Computed values

Q: What does PBE+D3(BJ) give for trigonal ordered In₀.₂₅Ga₀.₇₅Se₀.₇₅S₀.₂₅ (space group P3m1) (ε_biax = +2.25% in the (0001) plane)?
A: The strain normal to the (0001) plane is -1.534 %.

Task: estimate the r2SCAN+rVV10 result for orthorhombic ordered W₀.₂₅Mo₀.₇₅Se₂ (space group Imm2) (remark: doubtful: it includes the strain energy of another functional's geometry).
Answer: formation energy -0.71 eV/atom

Q: What does r2SCAN+D3(BJ)-ATM give for monoclinic BiBr₈Ta (space group P2/m) (remark: without LO-TO splitting)?
A: The highest zone-center phonon is 251 cm-1.

Task: estimate the DFT-PBEsol result for monoclinic Ge₄Ir₂NiPt (space group Pm).
Answer: density of states within about 0.2 eV of the Fermi level 0.218 states/eV per atom

Q: What does DFT (LDA) give for trigonal Al₃B₅N₈ (space group P3m1)?
A: The volume is 9.8 Å³/atom.

Experiment gives unstrained CuFeSe2 (P-42c) a volume of 21.12 Å³/atom (diffraction).
Q: What does DFT-PBEsol give for tetragonal CuFeSe₂ (space group P4̄2m) (ε_biax = -3% in the (001) plane)?
A: The volume is 18.4 Å³/atom.

Q: What does DFT-PBE give for orthorhombic Au₃La₂Sb (space group Pmm2) (ε_biax = -0.5% in the (001) plane)?
A: The longest distance from Sb to its first shell of neighbours is 2.795 Å and the strain normal to the (001) plane is 0.468 %.

Task: estimate the DFT-PBE result for trigonal Mo₂N₃Zr (space group P3̄m1) (ε_biax = -1% in the (0001) plane).
Answer: lattice constant a 2.968 Å, lattice constant c 16.69 Å, density 8.478 g/cm³, mean distance to the nearest neighbour 2.169 Å, shortest distance from N to its first shell of neighbours 2.119 Å and longest distance from N to its first shell of neighbours 2.332 Å

Task: estimate the PBE+D3(BJ) result for trigonal S₄Se₄TaW₃ (space group P3m1).
Answer: density of states within about 0.4 eV of the Fermi level 0.194 states/eV per atom

Task: estimate the DFT-PBE result for In3AuSn (space group Cm).
Answer: density of states within about 0.2 eV of the Fermi level 0.402 states/eV per atom

Q: What does DFT-PBEsol give for trigonal ordered Sn₀.₁₂₅Ge₀.₂₅Si₀.₆₂₅ (space group P3m1) (ε_biax = -0.8% in the (0001) plane)?
A: The density of states within about 0.2 eV of the Fermi level is 0.135 states/eV per atom.

Task: estimate the DFT-PBEsol result for monoclinic CrFe₂O₄ (space group C2/c) (constrained to the Mn₂CrO₄ lattice).
Answer: density of states within about 0.4 eV of the Fermi level 0.711 states/eV per atom, spin polarisation near the Fermi level -14.63 % and largest spin moment on one atom 3.487 μB

Task: estimate the GW (G0W0@PBE) result for tetragonal Se₂TeY₂ (space group I4̄m2) (P = 6 GPa) (remark: doubtful: the step to a band edge, which was taken from another method's bands, may not hold here).
Answer: calculated band gap 0.96 eV

Q: What does DFT-PBE give for rhombohedral AlNaO₂ (space group R3m) (P = 4.5 GPa)?
A: The calculated band gap is 3.65 eV.

Q: What does optB88-vdW give for monoclinic BiS₃Sb (space group C2) (ε_biax = +2% in the (001) plane)?
A: The electron effective mass is 0.35 m_e.

Task: estimate the DFT-PBE result for Zr10Al3Sb3 (space group P-62m) (+2.4% biaxial strain in the (0001) plane, other dimensions held).
Answer: density of states within about 0.4 eV of the Fermi level 0.674 states/eV per atom, energy relative to the unstrained cell 21.42 meV/atom and mean in-plane stress, positive in tension 6.198 GPa